According to HSE06 hybrid DFT, a neutral As vacancy (site 2 of 3) in Mg3As2 (P42/nmc) (40-atom cell) (remark: doubtful) has a total spin magnetic moment of the cell of 0.000 Bohr magnetons and a maximum spin magnetic moment on a single atom of 0.000 Bohr magnetons.
According to HSE06@PBE, the (11-20) surface of GaAlAsSb (R3m) (10.6 Å film) has a calculated bandgap of 1.07 eV.
According to DFT (PBEsol), Ga substituting for Si (Ga_Si) in NbSiC2 (No. 186) (1/8 substitution) has a density of electronic states g(E) within roughly 0.4 eV on either side of the Fermi level of 0.368 states/eV per atom.
According to r2SCAN meta-GGA, a neutral Ge vacancy (V_Ge) in zinc-blende Sn0.5Ge0.5 (32-atom supercell, Ge-rich conditions) (remark: doubtful: it includes the strain energy of another functional's geometry) has an energy of formation of 2.46 eV.
At the PBE+D3(BJ) level, Sb2S3 (No. 12) shows a mean atomic volume of 23.8 Å³/atom. In the lab, Sb2S3 (Pnma) shows a volume of 24.25 Å³/atom (173 K, diffraction).
According to DFT (PBEsol), neutral Ge on the Pt site (Ge_Pt) (site 5 of 6) in ordered PtGe0.375Si0.625 (No. 8) (pure-element reservoirs, 32-atom supercell) has an energy of formation of 2.97 eV.
At the DFT (PBE) level, ordered Hf0.5Ti0.5GeSi (No. 5) shows a density of electronic states g(E) within roughly 0.2 eV on either side of the Fermi level of 0.352 states/eV per atom.
At the PBE+D3(BJ) level, a 2D sheet of CdI2-type HfS2 (2L) shows a ⟨dNN⟩ of 2.544 Å, a geometric thickness (center to center of the outermost atoms) of 8.715 Å and a mean interlayer distance of 5.796 Å.
According to HSEsol, the (001) surface of ZrTiO4 (P2/c) (5.2 Å film) has a calculated minimum direct band gap of 4.665 eV. Experiment gives bulk ZrTiO4 (alloy, Pbcn) a band gap of 3.65 eV (diffuse reflectance at room temperature).
According to DFT-LDA, zinc-blende InSb (F-43m) has a bulk modulus B of 46 GPa. Measurements on InSb (F-43m) find a bulk modulus of 47 GPa (zincblende).
At the DFT (PBEsol) level, a (100) slab of CaCdF4 (No. 12) (t_film = 6.2 Å) shows an electron affinity (EA) of 3.65 eV.
At the DFT (PBE) level, a (11-20) slab of ordered Sc0.5Ga0.5N (No. 156) (t_film = 8.4 Å) shows a calculated bandgap of 1.92 eV.